## ZrRhPdAl (I-4m2), (100) surface, 4.1 Å film
SCAN+rVV10 results
work function: 3.64 eV

## Al6RhCoTi8 (P1, No. 1)
r2SCAN-L results
electronic DOS in a window of about ±0.4 eV centered on the Fermi energy: 0.870 states/eV per atom

## In2AgSc3 (P4/mmm, No. 123), neutral Ag monovacancy, 24-atom cell
r2SCAN results
electronic DOS in a window of about ±0.4 eV centered on the Fermi energy: 0.778 states/eV per atom

## WNbTiN3 (P-6, No. 174), neutral N monovacancy, 36-atom cell, from the pure elements
r2SCAN+SOC results
remark: doubtful: it includes the strain energy of another functional's geometry
formation energy: 4.49 eV

## FeZrSb (P6_3mc, No. 186)
HSE06 results
calculated electronic band gap: 0.00 eV

## PbSnSr4S6 (C2, No. 5)
LDA results
harmonic average of the effective mass of holes over crystal directions: 1.126 m_0
ΔH_mix relative to Sr2SnS3 (C2/c) and Sr2PbS3 (C2/c): 0.065 meV/atom

## Zn2CdBeS4 (Cm, No. 8), neutral S monovacancy (site 6 of 8), 32-atom cell, from the pure elements
r2SCAN results
formation energy: 3.42 eV

## MoTiW2Te8 (P3m1, No. 156), Ta incorporated on the W sublattice (site 1 of 2), 1 in 6
r2SCAN results
electronic DOS in a window of about ±0.4 eV centered on the Fermi energy: 0.319 states/eV per atom

## (100) In3Ag2 surface (C2/m, No. 12), 9.0 Å film
TM results
electronic DOS in a window of about ±0.2 eV centered on the Fermi energy: 0.450 states/eV per atom

## Pt7Cu (Fm-3m), Au substituting for Pt (next to 12 Pt), 1 in 28
r2SCAN results
cell length a: 7.818 Å
average of the 12 shortest interatomic distances from the doping site: 2.782 Å
volume change per atom: 0.484 %

## Sc2PtRh7In6 (Pm)
PET-OMat-S (machine-learned potential) results
Voigt–Reuss–Hill shear modulus: 53.14 GPa
E_Hill: 142.0 GPa
max. Γ phonon freq. (computed cell): 235.5 cm⁻¹
ΔH_mix relative to ScRh4In3 (R-3m) and ScPt4In3 (R-3m): 8.903 meV/atom
Poisson's ratio (Voigt–Reuss–Hill average): 0.336
longitudinal wave speed c_L in a polycrystal: 4.565 km/s

## ZnHgTe2 (Pmn2_1, No. 31)
HSE06 results
calculated minimum vertical band gap: 0.858 eV

## NbCs2Cl4Br2 (I4/mmm, No. 139)
PET-OMat-S (machine-learned potential) results
B_0: 8 GPa

## Ga6As5Sb (Pmm2), Si substituting for As (site 2 of 3), 1 in 20
r2SCAN results
cell length a: 4.046 Å
cell length b: 12.20 Å
unit-cell parameter c: 5.742 Å
average of the 4 shortest interatomic distances from the doping site: 2.381 Å
volume change per atom: -0.227 %

## (110) AuBaO2 surface (C2/m, No. 12), 14.7 Å film
r2SCAN results
mean NN distance: 2.141 Å
film thickness t from the outermost nuclear positions: 13.78 Å
minimum distance between any two atoms: 1.926 Å

## In2Al2NPAs2 (Pmm2, No. 25)
WC results
calculated electronic band gap: 0.00 eV

## In5CuNi6 (P-6m2, No. 187), Co incorporated on the Ni sublattice, 1 in 18
r2SCAN results
electronic DOS in a window of about ±0.4 eV centered on the Fermi energy: 0.595 states/eV per atom

## NbCoGe (F-43m), (110) surface, 14.0 Å film
HSE06 results
calculated minimum vertical band gap: 0.353 eV

## (100) SnIr2U2 surface (P4/mbm, No. 127), 3.8 Å film
r2SCAN results
net magnetic moment μ: 0.92 μB/atom

## Rh9Co2Zn (P4/mmm), neutral Rh vacancy (site 1 of 4), 48-atom cell
r2SCAN results
electronic DOS in a window of about ±0.4 eV centered on the Fermi energy: 1.054 states/eV per atom
spin polarization near E_F: -25.75 %
cell spin magnetic moment: 31.82 μB
largest single-site spin moment (m_max): 2.259 μB

## Mg3In2Ge3N8 (P-4), Al substituting for Ge (site 2 of 2), 1 in 6
r2SCAN results
cell length a: 4.700 Å
unit-cell parameter c: 9.183 Å
average of the 4 shortest interatomic distances from the doping site: 1.899 Å
volume change per atom: -0.027 %

## La8AsP2NS3 (C2/m)
PET-OMat-S (machine-learned potential) results
formation enthalpy: -1.68 eV per atom

## SmNa3Br6 (R-3, No. 148)
HSE06 results
net magnetic moment μ: 0.50 μB/atom

## (11-20) SnInTi4C2 surface (P-6m2, No. 187), 6.2 Å film
HSE12s results
calculated electronic band gap: 0.00 eV

## Al2In2P3As (Cmm2, No. 35), neutral As monovacancy, 32-atom cell, from the pure elements
revTPSS results
remark: doubtful: it includes the strain energy of another functional's geometry
formation energy: 3.13 eV

## V4W3Cr (P4/mmm), (110) surface, 10.7 Å film
r2SCAN+rVV10 results
calculated electronic band gap: 0.00 eV

## CdSe (cadmium selenide) (P4_2/mnm, No. 136), (001)-oriented surface, 6.5 Å film
PBEsol results
E_vac − E_VBM: 5.54 eV
experiment: CdSe (P63mc): ionisation energy 6.65 eV

## (11-20) Hf2CSn surface (R3m, No. 160), 8.2 Å film
HSE06 results
remark: doubtful: it includes the strain energy of another functional's geometry
surface formation energy: 2.18 J m⁻²

## chalcopyrite magnesium germanium arsenide, Zn incorporated on the Mg sublattice, 1 in 8
DD-r2SCANH results
calculated maximum gap around the Fermi energy: 1.476 eV
calculated occupied-unoccupied gap: 1.476 eV

## Ir5Mg2B2As (P4/mbm, No. 127)
rev-vdW-DF2 results
electronic DOS in a window of about ±0.4 eV centered on the Fermi energy: 0.278 states/eV per atom

## Ti3Al (trititanium aluminide) (I4/mmm, No. 139)
HSE06 results
remark: doubtful: it includes the strain energy of another functional's geometry
formation enthalpy: -0.26 eV per atom
experiment: Ti3Al (P63/mmc): formation enthalpy -100 kJ/mol

## Ga8Mg (I4/mmm, No. 139)
PBEsol results
electronic DOS in a window of about ±0.4 eV centered on the Fermi energy: 0.392 states/eV per atom
max. Γ phonon freq. (computed cell): 205.4 cm⁻¹